First-principles data

strontium molybdenum trioxide (Pm-3m, cubic), at p = 20 GPa
functional: LAK
average volume per atom: 11.9 Å³ per atom

InAlNSb (P3m1, trigonal)
functional: r²SCAN
average volume per atom: 21.6 Å³ per atom

Si4Ge3C (P-43m, cubic), ε_[111] = -1%, uniaxial
functional: PET-OMAD-S (machine-learned potential)
average volume per atom: 17.8 Å³ per atom

Fe3Co5 (Pmm2, orthorhombic)
functional: PET-OMat-S (machine-learned potential)
average volume per atom: 10.0 Å³ per atom

Ba2ZrSnO6 (P4/mmm, tetragonal), -2.4% biaxial strain parallel to (110)
functional: GGA-PBEsol
average volume per atom: 13.8 Å³ per atom

Fe3ZnC (Pm-3m), -0.8% biaxial strain in the (001) plane
functional: GGA-PBEsol
average volume per atom: 10.2 Å³ per atom

wurtzite ZnS (P63mc), started as wurtzite
functional: Stillinger-Weber (force field)
average volume per atom: 19.7 Å³ per atom
measured: volume 19.81 Å³/atom (diffraction)

InAlBi2 (P-4m2)
functional: PET-MAD-S 1.6 (machine-learned potential)
average volume per atom: 35.2 Å³ per atom

Nb4CN3 (Cmmm, orthorhombic)
functional: vdW-DF
average volume per atom: 11.4 Å³ per atom

BaGaGeH (P3m1, trigonal)
functional: GGA-PBEsol
average volume per atom: 20.4 Å³ per atom

SnWO5 (Pmn2_1, orthorhombic)
functional: GGA-PBE
average volume per atom: 14.5 Å³ per atom

Cr4CN3 (Pm-3m, cubic)
functional: GGA-PBEsol
remark: not the ground state
average volume per atom: 8.3 Å³ per atom

TlGaSeTe (P63mc)
functional: r2SCAN+D3(BJ)
average volume per atom: 30.4 Å³ per atom

Mo2SSe3 (P-6m2, hexagonal), -0.5% biaxial strain parallel to (0001)
functional: MACE-MPA-0+D3(BJ) (machine-learned potential)
average volume per atom: 19.4 Å³ per atom

nickel
functional: revPBE
average volume per atom: 11.1 Å³ per atom
measured: volume 10.94 Å³/atom (293 K, diffraction)

MgCu2O4 (I4_1/a, tetragonal), at p = 3 GPa
functional: WC
average volume per atom: 9.5 Å³ per atom

YCu2Ge2 (I4/mmm, tetragonal)
functional: GGA-PBEsol
average volume per atom: 16.3 Å³ per atom

La2Ti2O7 (Cmc21), -1.5% biaxial strain in the (010) plane
functional: SevenNet-l3i5+D3(BJ) (machine-learned potential)
average volume per atom: 12.4 Å³ per atom
measured: unstrained La2Ti2O7 (P21): volume 12.65 Å³/atom (diffraction)

InBSb2 (R3m, rhombohedral)
functional: GGA-PBE
average volume per atom: 26.8 Å³ per atom

ZrNi6Si6 (P6/mmm, hexagonal)
functional: r²SCAN
average volume per atom: 12.1 Å³ per atom

Mo3ReS8 (Pmm2, orthorhombic), -2% biaxial strain parallel to (010)
functional: PBE+D3(BJ)
average volume per atom: 16.6 Å³ per atom

Ta2Nb2WC5 (R-3m, rhombohedral), -1% biaxial strain parallel to (0001)
functional: r²SCAN
average volume per atom: 11.0 Å³ per atom

Ni2In2Bi (P3m1, trigonal)
functional: r²SCAN
average volume per atom: 19.5 Å³ per atom

YSc2N3 (C2/c, monoclinic)
functional: r²SCAN
average volume per atom: 12.6 Å³ per atom